Computed values

crystal & symmetry & system & method & remark & theoretical band gap [eV] & expt. \\
\hline
ordered Ga0.75Al0.25N & P3m1 & - & HSE06@PBE & - & 3.63 & Ga0.75Al0.25N (alloy, P63mc): band gap = 3.95 eV (film, 106 nm, 300 K, spectroscopic ellipsometry) \\
HgZn5Te6 & Cm & under biaxial strain of -2% in the (100) plane & HSE06@PBE & - & 1.68 & - \\
AlGaMgS4 & - & 2D sheet & HSE06 & - & 0.00 & - \\
Ba3Mg2Bi3 & P-4m2 & at 6 GPa & SCAN & - & 0.00 & - \\
cobalt(II) oxide & I-4m2 & - & LDA & - & 0.00 & - \\
ordered Ga0.5In0.5N & Cm & - & HSE06@PBE & - & 1.29 & Ga0.5In0.5N (alloy, wurtzite, P63mc): band gap = 1.75 eV (film, 295 K, optical absorption) \\
CoNi3Si4 & Pm & same cell size and shape as PtNi3Si4 & PBE & - & 0.00 & - \\
MoSeTe & P-6m2 & +0.75% biaxial strain in the (0001) plane & rev-vdW-DF2 & - & 0.25 & - \\
bismuth telluride & - & 2D sheet & HSE06@PBE & - & 1.46 & - \\
PbAl2ZrO6 & R32 & on the lattice of BaAl2ZrO6 & r²SCANh & - & 3.38 & - \\
Hf2NbC2N & P3m1 & - & PBE & - & 0.00 & - \\
Hf2Mo3SiCN3 & Imm2 & - & PBE & - & 0.00 & - \\
ordered CoGe0.5Si0.5 & P2_1 & +1% biaxial strain in (001), no Poisson relaxation & PBEsol & - & 0.00 & - \\
ordered Ba0.5Sr0.5ZrO3 & Pmm2 & - & r2SCAN & - & 3.81 & - \\
tetragonal potassium hexabromostannate & - & - & PBEsol & - & 1.45 & - \\
ordered W0.5Mo0.5SSe & P-6m2 & under biaxial strain of +3% in the (0001) plane & optB88-vdW & doubtful: the gap is so narrow that the bands may be crossed or inverted & 0.04 & W0.5Mo0.5SSe (alloy, P63/mmc): optical gap = 1.74 eV (nanostructure, UV-Vis absorbance) \\
α-Ga2O3 & R-3c & -2% biaxial strain in the (0001) plane & LDA & - & 2.93 & unstrained Ga2O3 (α, corundum, R-3c): band gap = 5.1 eV \\
CrO3 & Ama2 & +0.75% uniaxial strain along [001] & PBE+D3(BJ) & - & 1.94 & unstrained CrO3 (Ama2): optical gap = 2.0 eV \\
RbTlSnF6 & P3m1 & on the lattice of CsTlSnF6 & PBE & - & 4.82 & - \\
ordered In0.5Al0.5As0.5Sb0.5 & Pmm2 & - & PBE & - & 0.21 & - \\
ScBN2 & Pmn2_1 & - & GW (G0W0@PBE) & - & 1.82 & - \\
magnesium selenate & Cmcm & - & HSE06 & - & 4.98 & - \\
Ruddlesden-Popper strontium orthotitanate & - & - & B3LYP & - & 3.79 & band gap = 3.5 eV (powder, UV-Vis against BaSO4) \\
Na2SO & P31m & under biaxial strain of +2% in the (0001) plane & PBE+D3(BJ) & - & 1.08 & - \\
NbRu & Cmmm & - & revPBE & - & 0.00 & - \\
AgNbN2 & R-3m & on the lattice of NaNbN2 & PBE0@PBE & - & 2.55 & - \\
selenium & P2_1/c & under biaxial strain of -1.5% in the (001) plane & HSE06@PBE & - & 1.90 & unstrained Se (β, P21/c): band gap = 1.74 eV \\
rocksalt tin telluride & - & ε_[110] = +2.4%, uniaxial & mBJ & doubtful: so small a gap may close between the k-points & 0.04 & unstrained SnTe (rock salt, Fm-3m): band gap = 0.18 eV \\
NaScMn4As4 & C2/m & - & PBE & - & 0.00 & - \\
HfVN2 & P4/mmm & magnetic ordering: ferromagnetic & HSE06 & - & 0.00 & - \\
CaMg2Sb2 & P-3m1 & - & HSE06@PBE & - & 1.44 & - \\
ordered HfSe1.75Te0.25 & Pm & +3% biaxial strain in (001), no Poisson relaxation & SCAN & - & 0.33 & - \\